First-principles data

- Li3TaO4 in C2/m, (001) biaxial strain, ε = -2%: r²SCAN mean atomic volume 9.0 Å³/atom; vs lab value: unstrained Li3TaO4 (C2/c): volume = 9.43 Å³/atom (293 K, diffraction)
- LiInTe2 in P-3m1, at 4 GPa: MACE-MPA-0 (machine-learned potential) mean atomic volume 24.8 Å³/atom
- AuMgBi in F-43m, at 3 GPa: HSE mean atomic volume 23.5 Å³/atom
- CuCrO2 in Cmcm: PET-OMat-S (machine-learned potential) (remark: doubtful) mean atomic volume 11.5 Å³/atom; vs lab value: CuCrO2 (R-3m): volume = 10.91 Å³/atom (diffraction)
- In3AlN4 in P-43m, -1% biaxial strain in the (001) plane: GGA-PBEsol mean atomic volume 13.9 Å³/atom
- PdNiCuAl in I-4m2: rMS-RPBEl mean atomic volume 12.6 Å³/atom
- MgHfIrGa in F-43m: SevenNet-l3i5 (machine-learned potential) mean atomic volume 17.1 Å³/atom
- Cd4Zn3S5Te2 in R3m, at 1.5 GPa: GGA-PBEsol mean atomic volume 24.0 Å³/atom
- MgGa2Ge in P4/mmm: GGA-PBEsol mean atomic volume 18.0 Å³/atom
- Ba3Y in P-6m2: vdW-DF3-opt1 mean atomic volume 46.2 Å³/atom
- BaCdTiSe4 in P4/nbm: SevenNet-0 (machine-learned potential) mean atomic volume 32.5 Å³/atom
- Cd2Zn2Se3Te in C2: GGA-PBEsol mean atomic volume 26.4 Å³/atom